{"formula": "TiNbCu₄", "sg": "F4̄3m", "case": "+2% biaxial strain in the (001) plane", "xc": "PW91", "calculated bandgap energy [eV]": 0.00}
{"formula": "Mg₃Hg₃Se₅S", "sg": "Cm", "case": "+0.5% biaxial strain in the (001) plane", "xc": "PET-OMat-S (machine-learned potential)", "strain energy [meV atom⁻¹]": 0.344, "average of the two in-plane principal stresses (tension taken as positive) [GPa]": 0.395}
{"formula": "half-Heusler YPdBi", "case": "+2% uniaxial strain along [110]", "xc": "r²SCAN", "strain energy [meV atom⁻¹]": 3.281, "applied uniaxial stress (σ > 0 for tension) [GPa]": 2.133}
{"formula": "FePb₂TaO₆", "sg": "Fm3̄m", "case": "+2% biaxial strain in the (111) plane, other dimensions held", "xc": "PET-OMat-S (machine-learned potential)", "strain energy [meV atom⁻¹]": 4.604, "average of the two in-plane principal stresses (tension taken as positive) [GPa]": 2.620}
{"formula": "InGa₅Te₆", "case": "two-dimensional crystal", "xc": "r²SCAN", "conduction-band effective mass [m_e]": 0.36}
{"formula": "Ag₄AsF", "sg": "R3̄m", "xc": "PBE+D3", "density of states within about 0.2 eV of the Fermi energy [states/eV per atom]": 0.180}
{"formula": "AlN", "case": "+1.2% shear strain between [0001] and [1-100]", "xc": "RPBE+D4", "calculated minimum direct energy gap [eV]": 4.358, "experiment": "unstrained AlN (P63mc): band gap 6.0 eV (direct)"}
{"formula": "LaTaO₄", "sg": "I4̄m2", "case": "+1% uniaxial strain along [110]", "xc": "GGA-PBEsol", "mean atomic volume [Å3/atom]": 16.0, "experiment": "unstrained LaTaO4 (Cmc21): volume 13.63 Å³/atom (diffraction)"}
{"formula": "MnRuAs", "sg": "P6̄2m", "case": "-1% biaxial strain in the (0001) plane", "xc": "GGA-PBE", "net magnetic moment μ [μ_B/atom]": 1.31, "experiment": "unstrained MnRuAs (P-62m): net moment 1.32 μB/atom (from the saturation magnetisation)"}
{"formula": "HfZrO4", "sg": "Pmn21", "case": "at 20 GPa", "xc": "SCAN", "calculated bandgap energy [eV]": 4.56}
{"formula": "Pd₂Te₂SeS", "sg": "Pm", "xc": "GGA-PBE", "mean atomic volume [Å3/atom]": 21.9}
{"formula": "RuNi", "sg": "P4/mmm", "case": "+4.5% shear strain between [001] and [100]", "xc": "WC", "density of states within about 0.2 eV of the Fermi energy [states/eV per atom]": 1.380, "average Fermi velocity [10⁵ m/s]": 3.678, "strain energy [meV atom⁻¹]": 14.52, "shearing stress (τ) [GPa]": 8.599}